First-principles data

## In4AsP3 in I-42m
r²SCANh results
volume: 26 Å³/atom

## Be2GaPN4 in Pc
DFT (r2SCAN) results
volume: 9 Å³/atom

## Sc23Ga7Sn2O48 in P1
hybrid DFT (HSE06) results
volume: 12 Å³/atom

## Zr32BC24N7 in P4/mmm
DFT-PBEsol results
volume: 13 Å³/atom

## Ni3In6Te in Fmm2
DFT (r2SCAN) results
volume: 20 Å³/atom

## Ge5Te2S8 in I-4
DFT (r2SCAN) results
volume: 27 Å³/atom

## Mo4GaB4 in Immm
DFT (r2SCAN) results
volume: 11 Å³/atom

## BaZn3O4 in R-3m
r²SCAN+rVV10 results
volume: 15 Å³/atom

## Zr3Ti3Pb2B in P-62m
DFT (r2SCAN) results
volume: 19 Å³/atom

## Sr4Ti3GeO12 in Im-3m
DFT (r2SCAN) results
volume: 12 Å³/atom

## Sr2Th3CSb3 in P63/mcm
DFT (r2SCAN) results
volume: 28 Å³/atom

## CaMg(CO3)2 (calcium magnesium carbonate) in P-4n2
DFT (r2SCAN) results
volume: 12 Å³/atom
measured: CaMg(CO3)2 (R-3): volume = 10.67 Å³/atom (297 K, diffraction)